CsScSTe (space group R3m)
functional: PET-OMat-S (machine-learned potential)
lowest optical-branch frequency at the BZ center (negative for an imaginary mode): 54.14 1/cm

triclinic NaCuHgHfSSe3 (space group P1)
functional: TASK
remark: doubtful
effective mass of electrons: 0.61 mₑ

Sr2GaO3H (space group I4mm)
functional: r2SCAN meta-GGA
effective mass of electrons: 0.45 mₑ

orthorhombic TaPd (space group Pmma)
functional: HSE06 hybrid DFT
remark: without LO-TO splitting
maximum zone-center phonon frequency (no LO-TO splitting): 197 1/cm

hexagonal Cs2AgAuTe2 (space group P-6m2)
functional: optB88-vdW
remark: without LO-TO splitting
maximum zone-center phonon frequency (no LO-TO splitting): 133 1/cm

ε1-Cu3Ge (space group Pmmn), ε_biax = +3% in the (010) plane
functional: HSE06 hybrid DFT
V/N: 13.2 Å3/atom

HfZrTiSe6 (space group P3m1), on the lattice of HfZrTiS6
functional: DFT-LDA
D(E) averaged from about 0.2 eV below to about 0.2 eV above EF: 0.235 states/eV per atom

rhombohedral TaNb3Mo3Al (space group R3)
functional: optB86b-vdW
D(E) averaged from about 0.2 eV below to about 0.2 eV above EF: 0.641 states/eV per atom

Rb4HClBr2 (space group P2/m)
functional: r2SCAN meta-GGA
a-axis lattice constant: 8.154 Å
b: 4.709 Å
c-axis length: 8.182 Å
mass density: 3.014 g/cc
mean nearest-neighbour distance: 3.269 Å
conventional unit-cell parameter β: 109.3 deg

scheelite-type CaMoO4, uniaxially strained by +2% along [001]
functional: HSE06 hybrid DFT
computed bandgap: 4.90 eV
measured: unstrained CaMoO4 (tetragonal scheelite, I41/a): band gap = 3.79 eV (powder, UV-vis diffuse reflectance)

AlSc2In (space group Pmmm)
functional: HSE12s
aggregate shear-wave velocity VS: 3.443 km/s
Debye temperature ΘD from the average sound velocity: 411.0 K

Ga3AlN2P2 (space group Cm)
functional: r2SCAN meta-GGA
V/N: 15.2 Å3/atom